formula, space group, case, functional, volume [Å³ per atom], measured
palladium tin nitride (Pd4SnN4), P-43m, -, PET-OMat-S (machine-learned potential), 15, -
TaC, F-43m, -, LAK, 14, TaC (Fm-3m): volume = 11.04 Å³/atom (diffraction)
intermetallic Ru3Ni2, P4/mmm, -, vdW-DF-cx, 12, -
barium strontium zirconium oxide (BaSrZr2O6), Amm2, -, DFT (PBEsol), 14, -
bismuth sulfobromide (BiSBr), Pmmn, -, vdW-DF, 34, BiSBr (Pnma): volume = 26.00 Å³/atom (diffraction)
In2SeS, P-6m2, -, PBE+D4, 28, -
M-yttrium tantalate, -, -, MACE-MPA-0 (machine-learned potential), 13, YTaO4 (P2/c): volume = 12.25 Å³/atom (diffraction)
lead hafnium titanium oxide (Pb3HfTi2O9), Cmmm, at 3 GPa, DFT (r2SCAN), 13, -